Computed values

formula  space group  case  experimental value  method  remark  result
Cu2MgSiSSe3  Cm  (001) in-plane biaxial strain of +1.6%, no out-of-plane cell relaxation  -  MS2  -  calculated VBM–CBM gap 1.21 eV
GaAsO3  R3m  -  -  r2SCAN meta-GGA  -  m_e* 0.37 m0
GaMoO2  R-3m  -  -  DFT (PBEsol)  -  D(E) averaged from about 0.2 eV below to about 0.2 eV above E_F 0.386 states/eV per atom; mean Fermi speed 6.150 10⁵ m/s
AlGa2YN4  I-4  -  -  DFT (PBEsol)  -  static ε_r 11.6
MnHf2  I4/mmm  -  -  HSE06 hybrid DFT  without LO-TO splitting  highest phonon wavenumber at q = 0 (without LO–TO splitting) 225 cm^-1
Pb2Mg2SSe3  P3m1  -  -  MS1  -  m_h* (harmonic average over directions) 1.107 m0
CuIrBa2O6  I4/m  (100) in-plane biaxial strain of +3%, no out-of-plane cell relaxation  -  DFT (PBEsol)  doubtful  D(E) averaged from about 0.2 eV below to about 0.2 eV above E_F 0.644 states/eV per atom; max. atomic spin moment m_s 1.196 μ_B; strain-induced change in total energy 9.426 meV per atom
La3CuSiSe7  P63  -  -  PBE0  -  calculated VBM–CBM gap 3.13 eV
Nb2PbLi2O7  I4/mmm  -  -  SCAN  -  volume per atom 12.0 Å³/atom
Pb5Te2I6  C2/m  -  -  rev-vdW-DF2  -  m_h* (harmonic average over directions) 1.224 m0
C8H18P2O4  C2/m  -  -  HISS  -  calculated E_g^dir 6.064 eV
Zn4Ag5W  P4/mmm  -  -  r²SCAN+rVV10  -  D(E) averaged from about 0.2 eV below to about 0.2 eV above E_F 0.349 states/eV per atom
Hg3Mg3Se5Te  P3m1  -  -  MACE-MPA-0 (machine-learned potential)  -  volume per atom 30.1 Å³/atom
TaHf2S5Te  P3m1  -  -  r²SCAN+D3(BJ)  -  D(E) averaged from about 0.2 eV below to about 0.2 eV above E_F 0.346 states/eV per atom
V2TiSi2C5  P3m1  +0.5% biaxial strain in the (0001) plane  -  PET-MAD-S 1.6 (machine-learned potential)  -  volume per atom 11.4 Å³/atom
BaSbS2F  P2_1/c  -  -  optB88-vdW  -  calculated VBM–CBM gap 1.81 eV
Cu3AsS4  P-43m  +1% biaxial strain in the (111) plane  unstrained Cu3AsS4 (Pmn21): volume = 18.37 Å³/atom (diffraction)  PET-MAD-S 1.6 (machine-learned potential)  -  volume per atom 18.4 Å³/atom
Cu5AgNi2  C2/m  -1% equibiaxial strain in (010)  -  DFT (PBEsol)  -  cell length a 16.54 Å; unit-cell edge length b 2.593 Å; cell length c 4.357 Å; density 9.683 g/cm3; avg. NN distance r_NN 2.472 Å; distance from copper to the closest atom in its first coordination shell 2.441 Å
NiAs-type ScTe  -  -0.5% equibiaxial strain in (10-10)  -  DFT (PBEsol)  -  calculated VBM–CBM gap 0.00 eV
Te  P3121  +1.8% shear strain between [11-20] and [1-100]  -  r²SCAN+D3(BJ)  -  strain-induced change in total energy 0.422 meV per atom; tangential stress 0.221 GPa
Pt3TcO6  Cmmm  -  -  r²SCAN+rVV10  -  volume per atom 11.2 Å³/atom
NiCoMn6  P-6m2  -  -  PBEsol+DMFT  -  largest long-lived d-shell local moment in the paramagnetic state 0.573 μ_B; maximum equal-time d-shell moment 2.132 μ_B; quasiparticle mass enhancement 1.605
CuCa8  Fm-3m  -  -  r2SCAN meta-GGA  -  E_f 0.01 eV atom⁻¹
Ca7As3O2  I4/mmm  -  -  DFT (PBEsol)  -  E_f -1.73 eV atom⁻¹